crystal	symmetry	case	functional	result	observed
hexagonal BaCdOS	P63mc, #186	bands: hse06, direction: fastest, kelvin: 300, field: 100, length: 50	ensemble Monte Carlo (on r²SCAN's valleys corrected by HSE06)	mean electron velocity over the first 50 nm of travel (E = 100 kV/cm) 1.14 10⁷ cm/s; Monte Carlo electron mobility along the field 170 cm²/Vs	-
FeNiAs6	C2/m	-	DFT-r2SCAN	calculated band gap 0.00 eV	-
tetragonal intermetallic Pd5Ag3Au4	P-4m2, #115	(113)-oriented surface	DFT-r2SCAN	surface formation energy 1.20 J m-2	-
orthorhombic intermetallic ScPtBe	Cmcm, #63	-	phonons alone in r²SCAN, at 300 K	electron λ_mfp (300 K, r2SCAN) 5.5 nm	-
orthorhombic SnAsP	Pbam, #55	-	DFT-HSE06	calculated minimum direct band gap 1.18 eV	-
orthorhombic molybdenum(VI) oxide	Pbcn, #60	-	DFT-HSE06	net magnetization 0.00 μB per atom	-
trigonal ordered W0.5Mo0.5S2	P-3m1, #164	-	r²SCAN+rVV10	rigidity modulus 41 GPa; Young's modulus 101 GPa	-
orthorhombic germanium monotelluride	Cmc21, #36	-	r²SCAN+D4	V/N 34.1 Å³/atom	GeTe (Fm-3m): volume = 26.81 Å³/atom (diffraction)
hexagonal Bi2SnS4 (bismuth tin sulfide)	P63mc, #186	-	r²SCAN+rVV10	net magnetization 0.00 μB per atom	-
hexagonal Cr3CoBe3B2 (chromium cobalt beryllium boride)	P-62m, #189	-	DFT-PBEsol	net magnetization 0.20 μB per atom	-
orthorhombic LaNiH4 (lanthanum nickel hydride)	Cmcm, #63	-	r²SCAN, with independent particles	optical constant k of the film at 248 nm 0.99; film RI at 248 nm 2.23	-
monoclinic vanadium(III) oxyfluoride	P21/m, #11	-	r²SCAN+U	max. atomic moment 1.53 μ_B; saturation magnetization 0.64 T; lowest energy among non-FM spin configurations, referenced to FM 2 meV per magnetic atom	-